DFT results

thorium monocarbide (Cmcm, no. 63) by r²SCAN -> atomic volume 19.6 Å³ per atom [measured: ThC (Fm-3m): volume = 24.46 Å³/atom (diffraction)]
YCo3Ti2N4 (C2/m, no. 12) by r²SCAN -> atomic volume 11.1 Å³ per atom